1. ordered Si₀.₅Ge₀.₂₅Sn₀.₂₅ (space group P4̄m2), Ga dopant on a Si site, 1 out of 16: r²SCAN a 4.081 Å, c lattice constant 5.819 Å, average distance from the dopant site to its 4 nearest neighbors 2.522 Å, atomic volume change ΔΩ/Ω0 0.287 %
2. YHf2Zr (space group P-6m2): GGA-PBEsol a 3.242 Å, c lattice constant 10.34 Å, mass per unit volume 9.481 g cm⁻³, average nearest-neighbour interatomic distance 3.129 Å, average distance between Y and its 12 nearest neighbours 3.266 Å
3. LiNaSb₂Se₄ (space group Cm): GGA-PBEsol a 5.771 Å, b-axis length 5.735 Å, c lattice constant 11.75 Å, mass per unit volume 5.034 g cm⁻³, average nearest-neighbour interatomic distance 2.646 Å, lattice angle β of the conventional cell 91.78 °
4. ordered In₀.₂₅Ga₀.₇₅Se (space group P3m1), Sb dopant on a Se site (site 3 of 4), 25% Sb doping, -1% biaxial strain in the (0001) plane: PBE+D3(BJ) a 3.795 Å, c lattice constant 16.74 Å, average distance from the dopant site to its 3 nearest neighbors 2.902 Å, atomic volume change ΔΩ/Ω0 3.568 %
5. Sn2S3Te (space group Ima2): GGA-PBE a 7.874 Å, b-axis length 10.77 Å, c lattice constant 7.562 Å
6. C₆Yb (space group P6₃/mmc): GGA-PBEsol a 4.324 Å, c lattice constant 8.722 Å; vs experiment: a = 4.32, c = 9.207 Å (powder X-ray diffraction)
7. InN₃Sc₂ (space group P3̄m1): GGA-PBEsol a 3.222 Å, c lattice constant 7.779 Å
8. Al₂Ge₂Y (space group P3̄m1), As dopant on a Ge site, 1 out of 12: GGA-PBEsol a 4.254 Å, c lattice constant 6.493 Å, average distance from the dopant site to its 4 nearest neighbors 2.567 Å, atomic volume change ΔΩ/Ω0 0.310 %
9. AlAsCuI (space group I2₁2₁2₁), S dopant on an As site, with 12.5% sulfur: GGA-PBE a 5.876 Å, b-axis length 5.950 Å, c lattice constant 12.13 Å, average distance from the dopant site to its 4 nearest neighbors 2.377 Å, atomic volume change ΔΩ/Ω0 0.204 %
10. Cd₂MnS₃ (space group P3m1), Cl dopant on a S site (next to 3 Cd and 1 Mn), 1 out of 12: GGA-PBE (remark: not the ground state) a 4.128 Å, c lattice constant 10.12 Å, average distance from the dopant site to its 4 nearest neighbors 2.735 Å, atomic volume change ΔΩ/Ω0 1.050 %
11. 3R-molybdenum ditelluride: rev-vdW-DF2 a 3.540 Å, c lattice constant 21.14 Å, mass per unit volume 7.626 g cm⁻³, average nearest-neighbour interatomic distance 2.731 Å, avg. interlayer spacing 7.045 Å; vs experiment: MoTe2 (hexagonal, P63/mmc): density 7.7 g/cm³ (298 K)
12. TaSi5C6 (space group P3m1): GGA-PBE a 3.135 Å, c lattice constant 15.71 Å
13. Cd₃S₂Se (space group Cm): GGA-PBEsol a 15.45 Å, b-axis length 4.188 Å, c lattice constant 9.959 Å, lattice angle β of the conventional cell 105.3 °
14. NbS₃SeTa (space group P3m1), Sb dopant on a Nb site, 1 out of 4: PBE+D3(BJ) a 3.382 Å, c lattice constant 12.13 Å, average distance from the dopant site to its 6 nearest neighbors 2.626 Å, atomic volume change ΔΩ/Ω0 2.925 %
15. graphite (carbon) (space group P6₃/mmc): rVV10 a 2.470 Å, c lattice constant 6.734 Å; vs experiment: a = 2.462, c = 6.707 Å (hexagonal graphite, 300 K, quoted earlier experiment)
16. GeN₄Si₂ (space group P2₁/m): LDA a 7.701 Å, b-axis length 2.950 Å, c lattice constant 7.732 Å
17. ordered Cd₀.₅Zn₀.₅Te (space group P1): r²SCAN a 4.462 Å, b-axis length 7.740 Å, c lattice constant 7.790 Å
18. 2H-MoS2 (space group P63/mmc), Nb substituting for Mo, 1 in 8: PBE+D3(BJ) a 3.175 Å, c lattice constant 11.91 Å, average distance from the dopant site to its 6 nearest neighbors 2.430 Å, atomic volume change ΔΩ/Ω0 0.354 %
19. stannite Cu₂GeHgS₄ (space group I4̄2m): GGA-PBEsol a 5.466 Å, c lattice constant 10.45 Å; vs experiment: a = 5.487, c = 10.542 Å (diffraction)
20. Ba₂BrClF₂ (space group P4mm): GGA-PBEsol a 4.407 Å, c lattice constant 7.294 Å
21. TeO2 (space group P212121): GGA-PBEsol a 4.259 Å, b-axis length 4.932 Å, c lattice constant 8.533 Å, mass per unit volume 5.915 g cm⁻³, average nearest-neighbour interatomic distance 1.901 Å, shortest interatomic distance 1.876 Å; vs experiment: a = 4.343 Å (single crystal, 296 K, single-crystal X-ray diffraction, on the paper's own axes); TeO2 (P41212): density 5.89 g/cm³ (288 to 298 K)
22. Ag3SBr (space group R3): r²SCAN a 6.764 Å, c lattice constant 8.467 Å
23. ordered Sc₀.₆In₀.₄N (space group I4/mmm): GGA-PBEsol a 3.209 Å, c lattice constant 22.90 Å, mass per unit volume 6.120 g cm⁻³, average nearest-neighbour interatomic distance 2.238 Å, shortest interatomic distance 2.191 Å
24. PbSeSnTe (space group R3m): GGA-PBEsol a 4.381 Å, c lattice constant 21.45 Å, mass per unit volume 7.443 g cm⁻³, average nearest-neighbour interatomic distance 3.046 Å, shortest interatomic distance 2.983 Å